First-principles data

Formula	Space group	System	Theory	Result	expt.
Pt3Sn2S2	R-3m	-	DFT-r2SCAN	energy of formation -0.4 eV per atom	-
orthorhombic Mg3Al2Si6O18	Cccm	-	DFT-r2SCAN	volume 13 Å³ per atom	-
orthorhombic Rb5HoO4	Pmmn	-	r²SCAN+rVV10	bulk modulus 35 GPa	-
K6O	P-3m1	-	DFT-r2SCAN	density 1.22 g/cm³; energy above competing phases 103 meV/atom; cohesive energy 1.54 eV/atom; states at Fermi level 0.48 per eV per atom	-
tetragonal CaCuTeF	P4/nmm	-	DFT-r2SCAN	volume 19 Å³ per atom	-
LiCu4B9C12N9I5	P1	gap: HSE06, wavelength: 589, thickness: 500	r²SCAN+rVV10	calculated Kane energy of the transition across the least direct gap 3.10 eV	-
ScTe3	Cmcm	(010) surface	r²SCAN+rVV10	work function 4.8 eV	-
Mg13Se7S6	R-3m	-	DFT-r2SCAN	energy of formation -1.5 eV per atom	-
monoclinic BaSnGeSbAs	Pm	-	Boltzmann equation in r²SCAN	share of the lattice thermal conductivity that is tunnelling between modes at 300 K by the Boltzmann equation in r2SCAN 17.85 %; mean width of the phonons, as a share of their frequency, at 300 K by the Boltzmann equation in r2SCAN 2.37 %	-
orthorhombic PdAu2Si2Se6	Pbam	temperature: 300	Boltzmann equation in r²SCAN+rVV10	mean lattice thermal conductivity at 300 K by the Boltzmann equation in r2SCAN 2.06 W/(m K); lattice thermal conductivity in its worst direction at 300 K by the Boltzmann equation in r2SCAN 0.81 W/(m K); ratio of the best direction's lattice thermal conductivity to the worst's at 300 K by the Boltzmann equation in r2SCAN 4.36; mean width of the phonons, as a share of their frequency, at 300 K by the Boltzmann equation in r2SCAN 2.12 %; share of the lattice thermal conductivity that is tunnelling between modes at 300 K by the Boltzmann equation in r2SCAN 4.04 %	-
orthorhombic Ba2SrAu2Al2O5	I212121	-	DFT-r2SCAN	density 6.47 g/cm³; energy above competing phases 93 meV/atom; cohesive energy 5.39 eV/atom	-
orthorhombic MnAlB	Cmcm	-	DFT-r2SCAN	density 4.89 g/cm³; energy above competing phases 32 meV/atom; cohesive energy 4.64 eV/atom; states at Fermi level 0.26 per eV per atom	-
PbLa2Se4	I-42d	(110) surface	DFT-r2SCAN	surface energy 0.6 J/m²	-
10H-SiC	P3m1	-	r²SCANh	electronic permittivity 6.38; lowest optical vibration at Γ 95 cm⁻¹; highest vibration at Γ, with the longitudinal shift 995 cm⁻¹	SiC (phase not stated): electronic permittivity = 6.7 (approximate)
orthorhombic PdPtS2	Pmmm	-	DFT-r2SCAN	density 8.08 g/cm³; energy above competing phases 3 meV/atom; cohesive energy 4.43 eV/atom	-
Al2WCN2	R3m	-	DFT-r2SCAN	width of the clear window above the lowest plasmon 0.00 eV; width of the hyperbolic range of photon energy 0.73 eV; chroma C* 4; lightness L* 57; redness a* -1; yellowness b* -4	-
rhombohedral AgCu3V4O12	R3	-	r²SCAN+U	largest atomic moment 0.74 μB; magnetisation 0.00 T; size of the spin polarisation at Fermi level 100 %; lead of parallel spins over the best other order -33.7 meV per magnetic atom	-
triclinic SbNOF8	P1	-	DFT-r2SCAN	bulk modulus 11 GPa	-
orthorhombic Zn2SbAs	P212121	temperature: 300	derived from AMSET without the carriers' screening of phonons (r²SCAN's bands fitted to HSE06's, with spin-orbit coupling), and from the phonons' Boltzmann equation (r²SCAN+rVV10)	peak figure of merit with electrons at 600 K for the lattice scaled from 300 K 1.56	-
ErBO3	P-1	-	r²SCAN+rVV10	volume 10 Å³ per atom	ErBO3 (C2/c): volume = 10.79 Å³/atom (293 K, diffraction)
VO	Pmmn	temperature: 300, mass of: V, mass: 24.3	Boltzmann equation in the hybrid HSE06, with V's mass set to 24.3	mean width of the phonons, as a share of their frequency, at 300 K by the Boltzmann equation in HSE06, with one element's mass changed 0.40 %; share of the lattice thermal conductivity that is tunnelling between modes at 300 K by the Boltzmann equation in HSE06, with one element's mass changed 0.00 %; share of the heat-carrying phonons' scattering that is by four-phonon collisions at 300 K by the Boltzmann equation in HSE06, with one element's mass changed 10.0 %; free path beyond which half of the heat is carried at 300 K by the Boltzmann equation in HSE06, with one element's mass changed 44.9 nm	-
monoclinic CuAu3Ga3AlTe8	P2	-	DFT-HSE06	calculated band gap 0.7 eV	-
monoclinic Zr3TaO3NS4	P21	-	DFT-HSE06	calculated least direct gap 3.37 eV; calculated band gap with spin-orbit coupling 3.05 eV	-
hexagonal Ba3AgHgSb3	P-6	-	DFT-r2SCAN	shear modulus 20 GPa; Young's modulus 50 GPa	-